First-principles data

At the MACE-MPA-0 (machine-learned potential) level, trigonal Ti3CN2 (P-3m1) shows a volume of 9.8 Å³ per atom.
According to MACE-MPA-0 (machine-learned potential), tetragonal gadolinium dicarbide (GdC2) (I4/mmm) (remark: not the ground state) has a lowest optical phonon at the zone centre (negative if imaginary) of 225.9 cm⁻¹.
At the PET-MAD-S 1.6 (machine-learned potential) level, trigonal SnGeC4 (P3m1) (remark: doubtful: the cell is unstable against strain in DFT) shows a bulk modulus of 173 GPa.
When unstrained GaInO3 (P63/mmc) is measured, the volume is 11.42 Å³/atom (diffraction). According to DFT-PBEsol, GaInO3 (R32) (-0.75% uniaxial strain along [0001]) has a volume of 11.2 Å³ per atom.
According to PET-OMAD-S (machine-learned potential), trigonal zinc silicon nitride (ZnSiN2) (P3m1) (+0.5% uniaxial strain parallel to [0001]) has a volume of 10.5 Å³ per atom.
At the PBE0+D3(BJ)-ATM level, rhombohedral Hg4ZnS5 (R3m) ((10-10) in-plane biaxial strain of -1.6%) shows a computed smallest direct gap of 1.252 eV.
At the DFT-PBE level, BaSbCl (Cc) (remark: doubtful) shows a lattice constant a of 9.804 Å, a lattice constant b of 5.297 Å, a lattice constant c of 10.03 Å, a mean distance to the nearest neighbour of 2.990 Å, a shortest distance from Ba to its first shell of neighbours of 3.332 Å and a longest distance from Ba to its first shell of neighbours of 3.783 Å.
According to MACE-MPA-0 (machine-learned potential), monoclinic InGaSb2 (Cm) has a volume of 33.0 Å³ per atom.
At the DFT-PBEsol level, tetragonal PZT 50/50 (Pb2ZrTiO6) (P4/mmm) (under an applied pressure of 2.5 GPa) shows a volume of 13.0 Å³ per atom.
At the DFT (LDA) level, rhombohedral LaPrCF (R3m) shows a net moment of 0.48 μB per atom.
At the PET-OMAD-S (machine-learned potential) level, orthorhombic TiTa2NbAl8 (Imm2) shows a volume of 15.8 Å³ per atom.
At the PBE+D3(BJ) level, orthorhombic calcium fluoride (CaF2) (Pmc21) shows an energy relative to the Pnma structure of 184.9 meV/atom.
At the DFT-PBEsol level, tetragonal SnSi11 (P-4m2) ((001) in-plane biaxial strain of +2%) shows a volume of 21.6 Å³ per atom.
At the DFT-r2SCAN level, trigonal Pt3Pd5Si4 (P3m1) (remark: doubtful: it includes the strain energy of another functional's geometry) shows an energy of formation of -0.62 eV per atom.
At the DFT-PBEsol level, cubic NaLiTa2O6 (Fm-3m) shows a density of 6.618 g/cm³, a mean distance to the nearest neighbour of 2.134 Å, a lattice constant a of 7.881 Å and a mean distance from the Na site to its 12 nearest neighbours of 2.787 Å.
At the PET-OMat-S (machine-learned potential) level, orthorhombic VZr3N4 (Cmmm) shows a lowest optical phonon at the zone centre (negative if imaginary) of -54.03 cm⁻¹.